DFT results

Crystal & Space group & System & Theory & Remark & Result & experimental value \\
\hline
BaIrO2 & No. 63 & (010)-plane biaxial strain: +2% & r2SCAN meta-GGA & - & mean atomic volume 17.7 A^3/atom & - \\
Mo3S2Te4 & No. 156 & lattice parameters set to Sn3S2Te4 values & TM & - & DOS near E_F (about ±0.2 eV) 0.633 states/eV per atom; spin polarization P close to the Fermi level 86.09 %; largest atomic spin magnetic moment 1.940 μ_B & - \\
Sb2Ga2SSe5 & P-3m1 & - & HSE06+D3(BJ) & doubtful: it includes the strain energy of another functional's geometry & formation enthalpy -0.40 eV atom⁻¹ & - \\
MgTaRuCu & No. 93 & - & DFT (PBEsol) & - & DOS near E_F (about ±0.4 eV) 0.593 states/eV per atom; energy relative to the F-43m ordering -50.68 meV atom⁻¹ & - \\
C8H6Se2 & No. 14 & lattice parameters set to C8H6S2 values & HSE06+D3 & - & calculated lowest direct bandgap 3.264 eV; hole effective mass (harmonic mean over directions) 3.051 m_e & - \\
WO3 & Pm-3m & - & DFT (PBEsol) & doubtful & hole effective mass (harmonic mean over directions) 1.699 m_e & - \\
Fe5BPb2 & No. 140 & - & PET-OMat-S (machine-learned potential) & - & elastic stiffness coefficient c11 52.63 GPa; elastic stiffness coefficient c12 88.16 GPa; elastic stiffness coefficient c13 69.96 GPa; elastic stiffness coefficient c33 97.65 GPa; elastic stiffness coefficient c44 -45.09 GPa & - \\
Be2Zn5S7 & No. 160 & - & DFT (PBEsol) & - & Hill-averaged shear modulus G_H 38.73 GPa; Hill-averaged Young's modulus 100.5 GPa; elastic stiffness coefficient c11 132.9 GPa; elastic stiffness coefficient c12 58.97 GPa; elastic stiffness coefficient c13 47.61 GPa & - \\
ZrSe2 & No. 166 & - & r2SCAN meta-GGA & doubtful: it includes the strain energy of another functional's geometry & formation enthalpy -1.58 eV atom⁻¹ & - \\
ReWCr10 & P-1 & +2% biaxial strain in the (001) plane & HSE06 hybrid DFT & - & mean atomic volume 12.2 A^3/atom & - \\
ZrSeS & No. 115 & - & DFT (PBEsol) & - & mean atomic volume 23.9 A^3/atom & - \\
NiAs-type VS & No. 194 & - & r2SCAN meta-GGA & - & mean atomic volume 13.3 A^3/atom & volume 14.21 Å³/atom (diffraction) \\